First-principles data

Formula	Space group	System	Theory	Remark	Result	lab value
CrFeTeO6	P42nm	-	PBE+U	-	a 4.652 Å; c-axis length 9.190 Å	-
4H-SiC	P63mc	at 4 GPa	DFT-PBEsol	-	a 3.062 Å; c-axis length 10.02 Å; crystallographic density Dx 3.273 g/cc; nearest-neighbor distance averaged over all atoms 1.875 Å; minimum first-shell distance around Si 1.873 Å; longest Si–neighbour distance in the first coordination sphere 1.884 Å	SiC (4H, P63mc) at ambient pressure: a = 3.073, c = 10.053 Å (300 K, X-ray diffraction); SiC (mixed 4H and 6H, P63mc) at ambient pressure: density = 3.21 g/cm³ (ceramic, sintered with 1.5 wt% C added, about 0.6 wt% O in powder)
Sc4GeAlC2	No. 187	uniaxially strained by -1.5% along [0001]	DFT-PBE	-	a 3.311 Å; c-axis length 14.34 Å; crystallographic density Dx 3.701 g/cc; nearest-neighbor distance averaged over all atoms 2.463 Å; minimum first-shell distance around Sc 2.271 Å; longest Sc–neighbour distance in the first coordination sphere 2.272 Å	-
SrSnZr2O6	No. 123	pressurized to 4 GPa	DFT-PBEsol	-	a 4.094 Å; c-axis length 8.196 Å; crystallographic density Dx 5.859 g/cc; nearest-neighbor distance averaged over all atoms 2.214 Å	-
WMo3Te8	No. 187	uniaxially strained by +3% along [1-100]	rVV10	-	a 3.674 Å; c-axis length 28.27 Å; crystallographic density Dx 7.639 g/cc; nearest-neighbor distance averaged over all atoms 2.767 Å; minimum first-shell distance around Te 2.766 Å; longest Te–neighbour distance in the first coordination sphere 2.792 Å	-
BrF3	No. 36	-	rev-vdW-DF2	doubtful	a 5.489 Å; lattice constant b 7.789 Å	a = 5.315, b = 7.305, c = 6.624 Å (diffraction, on the paper's own axes)
InSc2BN4	No. 8	-1.5% biaxial strain parallel to (010)	DFT-PBEsol	-	a 11.23 Å; lattice constant b 3.509 Å; c-axis length 5.651 Å; crystallographic density Dx 4.610 g/cc; nearest-neighbor distance averaged over all atoms 1.826 Å; minimum first-shell distance around Sc 2.018 Å	-
LiAgGeO3	Pmm2	-	DFT-PBE	-	a 3.083 Å; lattice constant b 10.68 Å; c-axis length 5.110 Å; crystallographic density Dx 4.647 g/cc; nearest-neighbor distance averaged over all atoms 1.870 Å; minimum first-shell distance around Ag 2.237 Å	-
In2AlP2Sb	No. 44	+0.75% biaxial strain parallel to (100)	DFT-PBEsol	-	a 4.170 Å; lattice constant b 4.265 Å; c-axis length 18.00 Å; crystallographic density Dx 4.567 g/cc; nearest-neighbor distance averaged over all atoms 2.533 Å; minimum first-shell distance around In 2.558 Å	-
InGaN2	No. 31	+2% biaxial strain parallel to (001)	DFT-PBE	-	a 3.454 Å; lattice constant b 6.064 Å; c-axis length 5.411 Å; crystallographic density Dx 6.228 g/cc; nearest-neighbor distance averaged over all atoms 2.031 Å; minimum first-shell distance around Ga 1.974 Å	-
Cd5S3Se2	No. 160	+3% biaxial strain parallel to (0001)	DFT-PBEsol	-	a 4.320 Å; c-axis length 50.10 Å; crystallographic density Dx 5.021 g/cc; nearest-neighbor distance averaged over all atoms 2.567 Å; minimum first-shell distance around Cd 2.534 Å; longest Cd–neighbour distance in the first coordination sphere 2.646 Å	-
Nb4CN3	No. 6	-0.5% biaxial strain parallel to (100)	DFT-PBE	-	a 5.382 Å; lattice constant b 3.082 Å; c-axis length 6.015 Å; crystallographic density Dx 7.374 g/cc; nearest-neighbor distance averaged over all atoms 2.058 Å; minimum first-shell distance around C 2.182 Å	-
Ta4Nb4SiCN4	C222	-	DFT-PBEsol	-	a 6.307 Å; lattice constant b 8.854 Å; c-axis length 6.409 Å; crystallographic density Dx 11.06 g/cc; nearest-neighbor distance averaged over all atoms 2.138 Å	-
KLiTa2O6	R3	-	DFT-PBEsol	-	a 5.543 Å; c-axis length 13.89 Å; crystallographic density Dx 6.793 g/cc; nearest-neighbor distance averaged over all atoms 2.018 Å; minimum first-shell distance around O 1.919 Å; longest O–neighbour distance in the first coordination sphere 2.117 Å	-
InGaAl2N4	P-6m2	-	DFT-r2SCAN	-	a 3.453 Å; c-axis length 8.965 Å; crystallographic density Dx 5.282 g/cc; nearest-neighbor distance averaged over all atoms 1.994 Å; minimum first-shell distance around In 1.994 Å; longest In–neighbour distance in the first coordination sphere 1.994 Å	-
Hf5Nb3N8	No. 10	uniaxially strained by -0.5% along [100]	DFT-PBE	-	a 6.395 Å; lattice constant b 4.487 Å; c-axis length 7.082 Å; crystallographic density Dx 11.73 g/cc; nearest-neighbor distance averaged over all atoms 2.213 Å; minimum first-shell distance around N 2.182 Å	-